First-principles data

PtZn3 (space group C2/m, No. 12), neutral Pt on the Zn site (Pt_Zn) (site 3 of 3), supercell of 32 atoms | BEEF-vdW | DOS within ~0.4 eV of EF 0.314 states/eV per atom
Ca2AlGeAs (space group P-1, No. 2), neutral As vacancy (V_As), 30-atom supercell, referenced to the pure elements | r2SCAN | formation enthalpy 3.36 eV
SnTe3 (space group P4/mmm) | PBEsol | DOS within ~0.2 eV of EF 0.482 states/eV per atom
La3CrAlS7 (space group P63, No. 173) | HSE06 | calculated E_LUMO − E_HOMO 1.805 eV | highest spin moment of any atom 3.597 μB
Pt3Zn2 (space group P4/mmm), (110) surface, 4.0 Å film | MACE-MPA-0 (machine-learned potential) | specific surface energy 1.54 J m-2
MgZrRh (space group Pnma, No. 62), Ir substituting for Rh (Ir_Rh), 1 of 8 replaced | PBEsol | substitution energy -0.23 eV
Sc4PdAu2Ga (space group R-3m, No. 166) | r2SCAN+SOC | DOS within ~0.4 eV of EF 0.631 states/eV per atom
CuIrGeS4 (space group Imma, No. 74), neutral H at an interstitial site (H_i), 28-atom supercell, referenced to the pure elements | PET-OMat-S+D3(BJ) (machine-learned potential) | formation enthalpy 0.80 eV
orthorhombic Cu3AsS4, W substituting for As (W_As), 1 of 4 replaced | HSE06 | calculated largest spacing between adjacent energy levels near the Fermi level 0.947 eV [measured: undoped Cu3AsS4 (Pmn21): band gap 1.24 eV]
chalcostibite CuSbS2 (space group Pnma), Au substituting for Cu, 1 in 8 | HSE06 | calculated largest spacing between adjacent energy levels near the Fermi level 1.521 eV | calculated E_LUMO − E_HOMO 1.521 eV [measured: CuSbS2 (Pnma): optical gap 1.4 eV (taken as an indirect edge, at an unstated temperature, by diffuse reflectance, on a powder)]
Mg5La2Y (space group C2/m), Hf substituting for Y, 1 in 4 | HSE06 | DOS within ~0.4 eV of EF 0.643 states/eV per atom
BaNi3 (space group R-3m, No. 166), (11-20) face, 4.1 Å thick | PBEsol | magnetic moment per atom 0.30 μB/atom
PtCuAl2 (space group Fm-3m), neutral Pt-on-Al antisite, 32-atom cell | LDA | DOS within ~0.4 eV of EF 0.262 states/eV per atom
ScPt2Ag (space group I4/mmm, No. 139), Zr substituting for Sc (Zr_Sc), 1 of 8 replaced | PET-MAD-S 1.6 (machine-learned potential) | substitution energy 0.18 eV
Pd2AgSn4 (space group R-3m), (10-11) surface, 11.2 Å film | MACE-MPA-0 (machine-learned potential) | specific surface energy 0.58 J m-2
Ti4MoRu3 (space group P4/mmm, No. 123) | r2SCAN | DOS within ~0.4 eV of EF 0.545 states/eV per atom